Simulation summary

According to MS-PBEl, a silicon-for-arsenic substitution (Si_As) (site 2 of 2) in In4PAs2Sb (No. 82) (1 in every 8 substituted) has a computed E_gap (HOMO-LUMO) of 0.000 eV.
At the r2SCAN level, a hafnium-for-nickel substitution (Hf_Ni) in ilmenite NiTiO3 (No. 148) (1 in every 8 substituted) (remark: not the ground state) shows a total spin magnetic moment of the cell of 12 μ_B and a maximum site-projected spin moment of 1.604 μ_B.
At the PBEsol level, neutral helium in an interstitial position (He_i) in Pt2CuAl (No. 123) (32-atom supercell) shows a DOS near EF (about ±0.4 eV) of 0.221 states/eV per atom.
According to HSE06, the (11-20) face of Ti4AuZnC2 (No. 187) (d_slab = 7.6 Å) (remark: doubtful: it includes the strain energy of another functional's geometry) has a surface energy per unit area of 2.22 J/m^2.
At the PET-OMat-S (machine-learned potential) level, Co2AuCu3Sn6 (No. 149) shows a lowest Γ-point phonon frequency excluding acoustic modes (imaginary reported as negative) of 57.97 cm^-1.
At the SevenNet-l3i5 (machine-learned potential) level, As substituting for Ge (4-fold site) in La2Rh4ZnGe3 (C222) (1 in 9) shows a substitutional energy of -0.17 eV.
At the r2SCAN level, YRhAl5 (No. 123) (remark: doubtful) shows a DOS near EF (about ±0.4 eV) of 0.228 states/eV per atom.
According to r2SCAN, the (010) face of Hf2Nb2CN2 (No. 44) (d_slab = 6.7 Å) has a surface energy per unit area of 1.81 J/m^2.
According to HSE06, MnCN2 (No. 166) has a computed widest gap in the density of states around EF of 3.360 eV, a computed E_gap (HOMO-LUMO) of 3.360 eV and a maximum site-projected spin moment of 4.522 μ_B. Experiment gives it a band gap of 3.4 eV (powder, 295 K, N K-edge X-ray emission and absorption).
At the r2SCAN level, the (110) face of Mg3HfNi4 (No. 123) (d_slab = 10.9 Å) shows a DOS near EF (about ±0.2 eV) of 0.595 states/eV per atom.
At the r2SCAN+SOC level, an aluminum-for-tin substitution (Al_Sn) (4-fold site) in MgIr2Sn2 (No. 13) (1 in every 12 substituted) shows a DOS near EF (about ±0.4 eV) of 0.366 states/eV per atom.
According to r2SCAN, MgMo2Ni3 (No. 123) has a DOS near EF (about ±0.4 eV) of 0.764 states/eV per atom.
According to r2SCAN, the (001) surface of MgGa (Cmcm) (10.3 Å film) has a ⟨dNN⟩ of 2.640 Å, a separation of the film's two opposite outermost atomic planes of 8.247 Å and a minimum interatomic distance of 2.541 Å.
According to HISS, the (001) face of Si (No. 12) (H-terminated 12.5 Å slab) has a computed lowest direct bandgap of 1.594 eV. In the lab, bulk Si (Fd-3m) shows a smallest direct gap of 3.38 eV (298 K, approximate, transition at zone centre, electromodulation reflectance).
At the HSE06 level, neutral interstitial sulfur (S_i) in Mg2In3MnS8 (No. 166) (28-atom supercell) shows a DOS near EF (about ±0.4 eV) of 0.028 states/eV per atom, a spin polarization near the Fermi level of 85.80 %, a total spin magnetic moment of the cell of 8 μ_B and a maximum site-projected spin moment of 3.997 μ_B.
According to HSE06, Al5P3As2 (No. 5) (remark: doubtful: it includes the strain energy of another functional's geometry) has a ΔHf of -0.69 eV atom⁻¹.
At the r2SCAN+SOC level, the (110) surface of Ta6Ru5Rh (C2/m) (8.1 Å film) shows a DOS near EF (about ±0.2 eV) of 0.798 states/eV per atom.
At the rMS-RPBEl level, a 2D sheet of MgTe (No. 166) (layer number N = 1) shows an IP of 6.01 eV.
According to rVV10, a 2D sheet of MnCoSe2 (No. 115) (layer number N = 1) (remark: doubtful) has an E_vac − EF of 4.40 eV.
According to LDA, the (100) face of CdZn2SeTe2 (No. 119) (d_slab = 10.7 Å) has an electron affinity (EA) of 4.31 eV.
According to vdW-DF2, the (110) face of Sr3PbTe4 (No. 123) (d_slab = 13.1 Å) has an IP of 4.94 eV.
According to r2SCAN+SOC, an iridium-for-rhodium substitution (Ir_Rh) (next to 1 Au and 6 La) in La6Rh2CoAu (No. 146) (1 in every 8 substituted) (remark: doubtful: it includes the strain energy of another functional's geometry) has a substitutional energy of -0.10 eV.
According to LDA, Si substituting for As in Ti4As3 (I-43d) (1 in 12) (remark: doubtful: it includes the strain energy of another functional's geometry) has a substitutional energy of 0.56 eV.
According to HSE06, a (110)-oriented film of GdCu2In (thickness ≈ 9 Å) has an E_vac − EF of 3.44 eV.
At the r2SCAN level, the (111) face of Ta2Co6B (No. 225) (d_slab = 12.7 Å) (remark: doubtful) shows a surface energy per unit area of 2.60 J/m^2.
According to PBEsol, SrCuCo2F8 (No. 65) (remark: without LO-TO splitting) has a maximum zone-center phonon frequency (no LO-TO splitting) of 455 cm^-1.
According to MS0, a gold-for-ruthenium substitution (Au_Ru) in Ti3MoRu2 (No. 123) (1 in every 8 substituted) (remark: doubtful: it includes the strain energy of another functional's geometry) has a substitutional energy of 0.56 eV.
At the MACE-MPA-0 (machine-learned potential) level, the (001) face of Sc4FeTe (No. 15) (d_slab = 5.1 Å) shows a surface energy per unit area of 1.01 J/m^2.
According to HSE06, a magnesium-for-potassium substitution (Mg_K) in tetragonal perovskite KNbO3 (1 in every 6 substituted) (remark: doubtful: the cell isn't fully relaxed) has a computed widest gap in the density of states around EF of 3.318 eV and a computed E_gap (HOMO-LUMO) of 0.000 eV.
According to WC, Nb2Ta2VAl (No. 12) (remark: doubtful: it includes the strain energy of another functional's geometry) has a mixing enthalpy with respect to R-3m Nb2V3Al and R-3m Nb2Ta3Al of -6.625 meV per atom.
At the r2SCAN-L level, a neutral Ge vacancy (5-fold site) in Ca2Pt4CuGe3 (P-4m2) (30-atom cell, from the pure elements) (remark: doubtful: it includes the strain energy of another functional's geometry) shows an energy of formation of 1.29 eV.
At the PBEsol level, Ti3Pd2PtGe2Si (Amm2) shows a cell volume per atom of 15.0 A^3/atom.